Computed values

r2SCAN meta-GGA predicts that rhombohedral Cd4HgS2Se3 (space group R3m, no. 160) has a lowest Γ-point phonon frequency excluding acoustic modes (imaginary reported as negative) of 19.07 1/cm.
In experiments on unstrained BaTiO3 (Amm2), the highest zone-centre phonon is 532 cm⁻¹ (Raman scattering). DFT (PBEsol) gives orthorhombic barium metatitanate (space group Amm2, no. 38) ([010], [001] shear strain component = +3%) (remark: without LO-TO splitting) a highest-frequency Γ mode without LO–TO splitting of 527 1/cm.
N12 predicts that trigonal CdPb2S2Se (space group P3m1, no. 156) has a directionally averaged hole effective mass (harmonic mean) of 0.495 m₀.
DFT (PBEsol) gives rhombohedral Hg2Mg2S3Se (space group R3m, no. 160) (biaxially strained by -3% in the (11-20) plane, cell otherwise fixed) an energy relative to the unstrained structure of 17.74 meV atom⁻¹ and a half-trace of the in-plane stress tensor (compression negative) of -4.029 GPa.
Measurements on unstrained ZnSe (wurtzite, P63mc) find a band gap of 2.83 eV. evGW0@r2SCAN predicts that 2H-zinc monoselenide (biaxially strained by +2% in the (11-20) plane, cell otherwise fixed) has a calculated E_gap of 2.55 eV.
HSE06 hybrid DFT predicts that orthorhombic CoIrLaZr2 (space group Cmcm, no. 63) has a DOS near E_F (about ±0.2 eV) of 0.582 states/eV per atom.
r2SCAN meta-GGA predicts that Pt2Cu (space group P63/mmc) has a DOS near E_F (about ±0.2 eV) of 0.848 states/eV per atom, a free-carrier plasma energy averaged over all directions of 7.501 eV, an intraband plasma frequency ω_p (E ∥ ab) of 8.184 eV, an intraband plasma energy for polarisation parallel to the c axis of 5.905 eV, a bulk resistivity × MFP, directional mean of 5.902 10⁻¹⁶ Ω m² and a ρλ figure of merit for basal-plane transport of 5.293 10⁻¹⁶ Ω m².
r2SCAN meta-GGA gives WMoPt4 (space group P4/mmm) a lowest Γ-point phonon frequency excluding acoustic modes (imaginary reported as negative) of 44.15 1/cm.
DFT (PBEsol) gives tetragonal K2Na2SeTe (space group P4mm, no. 99) a lowest Γ-point phonon frequency excluding acoustic modes (imaginary reported as negative) of 68.42 1/cm, a ⟨ε_∞⟩ of 4.204 and an orientationally averaged refractive index in the long-wavelength limit of 2.050.
v2-sregTM gives trigonal Ge4S3Se3Te2 (space group P3m1, no. 156) a DOS near E_F (about ±0.4 eV) of 0.423 states/eV per atom.
DFT-LDA predicts that CsCaLaI6 (space group P312) (remark: doubtful: it relaxed to a cell whose proportions differ from the given one's by over 8%; without LO-TO splitting) has a highest-frequency Γ mode without LO–TO splitting of 200 1/cm.
DFT (PBEsol) predicts that trigonal NiPtSn2 (space group P-3m1, no. 164) (lattice parameters set to NiPtBi2 values) has a lowest Γ-point phonon frequency excluding acoustic modes (imaginary reported as negative) of 82.65 1/cm.